DFT results

r²SCAN+rVV10 predicts that BeLiBr3 (C2221) (remark: without LO-TO splitting) has a maximum zone-center phonon frequency (no LO-TO splitting) of 537 cm^-1. r2SCAN gives AlRbF4 (Amm2) (remark: without LO-TO splitting) a maximum zone-center phonon frequency (no LO-TO splitting) of 704 cm^-1. r²SCAN+rVV10 predicts that trigonal kalsilite (AlKSiO4) (remark: without LO-TO splitting) has a maximum zone-center phonon frequency (no LO-TO splitting) of 1126 cm^-1. r²SCAN+rVV10 predicts that clinopyroxene ZnSiO3 (C2/c) (remark: without LO-TO splitting) has a maximum zone-center phonon frequency (no LO-TO splitting) of 1059 cm^-1. r²SCAN+rVV10 predicts that CsBiS2O8 (P-3) (remark: without LO-TO splitting) has a maximum zone-center phonon frequency (no LO-TO splitting) of 1268 cm^-1. HSE06 predicts that CuAgS (Cmcm) (remark: without LO-TO splitting) has a maximum zone-center phonon frequency (no LO-TO splitting) of 319 cm^-1. PBEsol gives KAlSi2O6 (P21) (remark: without LO-TO splitting) a maximum zone-center phonon frequency (no LO-TO splitting) of 1120 cm^-1. r²SCAN+rVV10 predicts that ZrBr4 (Cmmm) (remark: without LO-TO splitting) has a maximum zone-center phonon frequency (no LO-TO splitting) of 280 cm^-1. r²SCAN+rVV10 predicts that ReSi2CN3 (R3m) (remark: without LO-TO splitting) has a maximum zone-center phonon frequency (no LO-TO splitting) of 1057 cm^-1. r2SCAN gives ZrSr2O4 (Pbca) (remark: without LO-TO splitting) a maximum zone-center phonon frequency (no LO-TO splitting) of 781 cm^-1. r²SCAN+rVV10 predicts that Be2KBr3Cl2 (C2) (remark: without LO-TO splitting) has a maximum zone-center phonon frequency (no LO-TO splitting) of 600 cm^-1. r²SCAN+D4 predicts that BiTeO3F (P21/c) (remark: without LO-TO splitting) has a maximum zone-center phonon frequency (no LO-TO splitting) of 750 cm^-1. HSE06 predicts that NbYO4 (P2/c) (remark: without LO-TO splitting) has a maximum zone-center phonon frequency (no LO-TO splitting) of 825 cm^-1. Experimentally, NbYO4 (M fergusonite (monoclinic), C2/c) has a highest zone-centre phonon of 815 cm⁻¹ (powder, Raman-active modes only, Raman spectroscopy). r²SCAN+rVV10 predicts that NaBa2TlPo4 (I-42m) (remark: without LO-TO splitting) has a maximum zone-center phonon frequency (no LO-TO splitting) of 134 cm^-1. r²SCAN+rVV10 gives InAgS2 (R-3m) (remark: without LO-TO splitting) a maximum zone-center phonon frequency (no LO-TO splitting) of 284 cm^-1. r2SCAN gives NaTl3Cl4 (Pm-3m) (remark: without LO-TO splitting) a maximum zone-center phonon frequency (no LO-TO splitting) of 97 cm^-1. r2SCAN gives Na3InCl4 (R3m) (remark: without LO-TO splitting) a maximum zone-center phonon frequency (no LO-TO splitting) of 135 cm^-1. HSE06 gives BaSi(BO3)2 (R-3) (remark: without LO-TO splitting) a maximum zone-center phonon frequency (no LO-TO splitting) of 1280 cm^-1. r²SCAN+rVV10 gives SnLa2Tl2Te5 (Cm) (remark: without LO-TO splitting) a maximum zone-center phonon frequency (no LO-TO splitting) of 143 cm^-1. r²SCAN+rVV10 predicts that TaK3Se2S2 (Fmm2) (remark: without LO-TO splitting) has a maximum zone-center phonon frequency (no LO-TO splitting) of 431 cm^-1. r²SCAN+rVV10 gives PbCl2-type CaCl2 (remark: without LO-TO splitting) a maximum zone-center phonon frequency (no LO-TO splitting) of 257 cm^-1. HSE06 predicts that K2MgC2O6 (R-3m) (remark: without LO-TO splitting) has a maximum zone-center phonon frequency (no LO-TO splitting) of 1481 cm^-1. r2SCAN gives ordered Hf0.5Ti0.5O2 (Pnc2) (remark: without LO-TO splitting) a maximum zone-center phonon frequency (no LO-TO splitting) of 809 cm^-1. r2SCAN predicts that Sn3SeS2 (P21/c) (remark: without LO-TO splitting) has a maximum zone-center phonon frequency (no LO-TO splitting) of 278 cm^-1. r²SCAN+rVV10 predicts that MoO3 (Pmc21) (remark: without LO-TO splitting) has a maximum zone-center phonon frequency (no LO-TO splitting) of 1021 cm^-1. In experiments on MoO3 (orthorhombic alpha, Pnma), the highest zone-centre phonon is 996 cm⁻¹ (300 K, micro-Raman). r²SCAN+rVV10 gives AlHgS2 (P21/c) (remark: without LO-TO splitting) a maximum zone-center phonon frequency (no LO-TO splitting) of 511 cm^-1. r2SCAN gives LaB3C3 (Pm-3n) (remark: without LO-TO splitting) a maximum zone-center phonon frequency (no LO-TO splitting) of 901 cm^-1. r2SCAN predicts that TbBiNb2O8 (P2) (remark: without LO-TO splitting) has a maximum zone-center phonon frequency (no LO-TO splitting) of 773 cm^-1. r²SCAN+rVV10 predicts that Zr5Ba5Ge2S19 (C2/m) (remark: without LO-TO splitting) has a maximum zone-center phonon frequency (no LO-TO splitting) of 441 cm^-1. r²SCAN+rVV10 predicts that SrSeO3 (P21/m) (remark: without LO-TO splitting) has a maximum zone-center phonon frequency (no LO-TO splitting) of 812 cm^-1. r2SCAN gives PtRb2F6 (P-3m1) (remark: without LO-TO splitting) a maximum zone-center phonon frequency (no LO-TO splitting) of 586 cm^-1. r2SCAN gives NaAs3F10 (P63) (remark: without LO-TO splitting) a maximum zone-center phonon frequency (no LO-TO splitting) of 668 cm^-1.